Formula, Space group, Theory, Result, expt.
LuCrO4, I41/amd, PBE, calculated bandgap 0.00 eV, -
LiBS₂O₈, C2, PBE, E_f -1.61 eV/atom, -
trigonal Cs₃Sb₂Cl₉, P3̄m1, r²SCAN, net magnetic moment μ 0.00 μ_B/atom, -
yavapaiite-type BaMo(PO₄)₂, -, r²SCAN, E_f -2.60 eV/atom, -
Na₂PtSe₂, Cmc2₁, r²SCAN, density ρ 5.88 g/cm³; formation energy with respect to competing phases -34 meV per atom; cohesive energy per atom 3.55 eV/atom, -
LaEuHf₃N₅, R3m, r²SCAN, bulk modulus 197 GPa, -
Mn2AsCl, P-3m1, r²SCAN+U+rVV10, net magnetic moment μ 0.00 μ_B/atom, -
YPtGe, P6̄2m, r²SCAN, density ρ 10.40 g/cm³; cohesive energy per atom 5.69 eV/atom; electronic DOS g(EF) 0.411 per eV per atom, -
BeCr2S4, Fd-3m, r²SCAN, cell volume per atom 16.2 Å³/atom, -
Fe₃Sn, Pm3̄m, PBE, density ρ 8.58 g/cm³; formation energy with respect to competing phases 100 meV per atom; cohesive energy per atom 4.38 eV/atom; electronic DOS g(EF) 0.85 per eV per atom, -
GdBiSc₂O₆, Pmn2₁, r²SCAN, E_f -3.17 eV/atom, -
Lu₃Ru₉Be₂B₄, P6/mmm, r²SCAN, elastic shear modulus 66.8 GPa; E 181 GPa, -
Co₃BO₆, P2₁, r²SCAN+U, net magnetic moment μ 0.00 μ_B/atom, -
Li₁₅Y₃Cu₂, P4/mmm, r²SCAN, net magnetic moment μ 0.00 μ_B/atom, -
LiLuO₂, P3m1, r²SCANh, calculated bandgap 5.66 eV, -
Bi₂AuO₂I₃, Cmme, r²SCAN+rVV10, net magnetic moment μ 0.00 μ_B/atom, -
RbHg₂Br₅, P2₁/m, r²SCAN+rVV10, E_f -0.92 eV/atom, -
NaFeS₂, I4̄2d, PBE, cell volume per atom 23.0 Å³/atom, NaFeS2 (I222): volume = 22.84 Å³/atom (diffraction)
wurtzite MgTe, -, HSE06, calculated min. direct gap 3.30 eV; density ρ 3.73 g/cm³; formation energy with respect to competing phases -506 meV per atom, "band gap = 3.49 eV (β, wurtzite, direct), density = 3.86 g/cm³ (wurtzite, calculated (X-ray) density)"
MgCdTe₂, I4̄2d, r²SCAN+rVV10, calculated min. direct gap 2.11 eV, -
Na₃LuBr₆, P2₁/c, HSE06, calculated min. direct gap 5.55 eV, -
BiIn₂GaS₆, P2₁/m, r²SCAN+rVV10, calculated bandgap 2.22 eV, -
IrInSn, F4̄3m, r²SCAN, cell volume per atom 21.3 Å³/atom, -
Re₂RuRh₂, R3m, r²SCAN, net magnetic moment μ 0.00 μ_B/atom, -
orthorhombic B₆Se, -, "diffusion Monte Carlo on cohesion (with LDA's fixed nodes, against r²SCAN+rVV10)", DMC correction to E_coh -0.26 eV/atom, -
BaCo₄GeO₇, F4̄3m, r²SCAN+U, calculated min. direct gap 1.20 eV, -
NaZn(SO₄)F, C2/c, HSE06, cell volume per atom 11.8 Å³/atom, -
rhombohedral FeF3, R-3c, r²SCANh, calculated bandgap 4.65 eV, -
Na₃NCl₆, C2/m, r²SCAN, cell volume per atom 24.2 Å³/atom, -
CsEuBr₂Cl, Pnma, r²SCAN+rVV10, cell volume per atom 37.4 Å³/atom, -
Sr₄Co₄O₁₁, R3̄m, r²SCAN+U, density ρ 5.22 g/cm³; formation energy with respect to competing phases 81 meV per atom, -
Sr₂ErRh₂, Immm, r²SCAN, cell volume per atom 26.5 Å³/atom, -